In experiments on RbI (Fm-3m), the band gap is 6.1 eV (rocksalt). B1 rubidium iodide (geometry optimized at the r²SCAN+rVV10 level) was studied in HSE06, changed by as much as spin-orbit coupling changes the semilocal one, where its calculated electronic band gap equals 4.6 eV.
rhombohedral dithallium oxide [R-3m, #166] was studied in BEEF-vdW, where its calculated electronic band gap equals 0.7 eV.
When Fe4Al13 (C2/m) is measured, a = 15.495, b = 8.084, c = 12.491 Å (monoclinic, powder XRD, on the paper's own axes). theta-Fe4Al13 [C2/m] was studied in r²SCAN+D4, where its cell parameter a equals 15.290 angstrom, its unit-cell parameter b equals 7.987 angstrom, its c-axis length equals 12.311 angstrom and its lattice parameter β equals 107.75 °.
Experimentally, AlSb (F-43m) has a static permittivity of 11 (300 K). cubic aluminium antimonide [F-43m, #216] was studied in B3LYP, where its static relative permittivity equals 12.
In the lab, Mn2SiO4 (Pnma) shows a formation enthalpy of -1730.5 kJ/mol (298 K). Within DFT (r2SCAN), alpha-dimanganese silicate is found to have a formation enthalpy of -2.4 eV atom⁻¹.
When CuGaS2 (I-42d) is measured, the highest zone-centre phonon is 372 cm⁻¹ (chalcopyrite, Raman spectroscopy). Within MS2, chalcopyrite copper thiogallate (remark: without LO-TO splitting) is found to have a highest Γ-point phonon frequency of 363 1/cm.
Measurements on ZnCo2O4 (spinel, Fd-3m) find a highest zone-centre phonon of 686.31 cm⁻¹ (A1g, Raman-active modes only, cation-disordered electrodeposited film). cubic zinc cobaltite [Fd-3m, #227] was studied in LAK (remark: without LO-TO splitting), where its highest Γ-point phonon frequency equals 713 1/cm.
When CuInS2 (I-42d) is measured, the formation enthalpy is -221.7 kJ/mol, or -0.5744 eV/atom. Within HSEsol, chalcopyrite CuInS2 [I-42d] is found to have a formation enthalpy of -0.7 eV atom⁻¹.
As measured, RbTiO(AsO4) (Pna21) has a refractive index of 1.8379 (at 633 nm, middle principal value) and a size of the birefringence of 0.0782 (at 1064 nm). Within HSE06+D3, orthorhombic RTA [Pna2_1, #33] (remark: of the electrons alone, at long wavelengths) is found to have a refractive index of 1.82 and a birefringence of 0.0895.
CaC2-type potassium hyperoxide was studied in SCAN, where its net magnetic moment μ equals 0.3 μB/atom.
Experiment gives CuAlTe2 (I-42d) a = 5.93 Å. Within LAK, tetragonal copper aluminium ditelluride [I-42d, #122] is found to have a cell parameter a of 6.154 angstrom and a c-axis length of 12.178 angstrom.
monoclinic Zn2MoO7Se [P2_1, #4] (at the r²SCAN equilibrium geometry) was studied in PBE0, where its calculated electronic band gap equals 6.1 eV.
tetragonal PbLi2GeS4 [I-42m, #121] (at the r²SCAN equilibrium geometry) was studied in QSGW, where its calculated minimum vertical gap between the valence and conduction bands equals 4.24 eV.
Experiment gives AlNb2C (P63/mmc) a = 3.1, c = 13.8 Å (MAX phase). Within optB86b-vdW, 211 MAX phase AlNb2C is found to have a cell parameter a of 3.105 angstrom and a c-axis length of 13.903 angstrom.
B2 rhodium aluminide [Pm-3m, #221] was studied in PET-OMat (a learned potential that was trained on PBE), at its own relaxed structure and not DFT's, where its volume equals 14 Å^3/atom.
In the lab, Mg3Sb2 (P-3m1) shows a band gap of 0.82 eV (0 K). trigonal trimagnesium diantimonide was studied in SCAN, where its calculated electronic band gap equals 0.4 eV.
orthorhombic Ga4Bi2O9 [Pbam, #55] was studied in vdW-DF-cx, where its formation enthalpy equals -1.7 eV atom⁻¹.
As measured, TlPbI3 (Cmcm) has a volume of 40.81 Å³/atom (diffraction). Within rev-vdW-DF2, orthorhombic thallium lead triiodide [Cmcm, #63] is found to have a volume of 41 Å^3/atom.
As measured, LuMnO3 (P63cm) has an ordered moment of 3.7 μB (hexagonal YMnO3 type, for Mn, neutron diffraction). LuMnO3 [P63cm] was studied in BLYP, where its spin moment per Mn atom equals 3.06 μB.
Measurements on MnTiO3 (R-3) find a formation enthalpy of -1358 kJ/mol (trigonal, 298 K). Within RPA, pyrophanite (manganese metatitanate) [R-3, #148] (using the r2SCAN+U-optimized structure) (remark: from α-Mn, hcp Ti and O₂ molecules) is found to have a formation enthalpy of -2.8 eV atom⁻¹.
When AgInTe2 (I-42d) is measured, a = 6.42, c = 12.59 Å (chalcopyrite, 298 K). AgInTe2 [I-42d] was studied in r²SCAN+D4, where its cell parameter a equals 6.494 angstrom and its c-axis length equals 12.765 angstrom.
hexagonal zirconium(III) chloride [P6_3/mcm, #193] was studied in rev-vdW-DF2, where its net magnetic moment μ equals 0.0 μB/atom.
In experiments on LiGaTe2 (I-42d), the band gap is 2.41 eV. chalcopyrite lithium gallium ditelluride [I-42d, #122] (geometry optimized at the r²SCAN+rVV10 level) was studied in QSGW with the vertex, where its calculated minimum vertical gap between the valence and conduction bands equals 3.16 eV.
Within revPBE+D3, monoclinic potassium lead chloride [P2_1/c, #14] (remark: it relaxed far from the starting structure) is found to have a formation enthalpy of -1.6 eV atom⁻¹.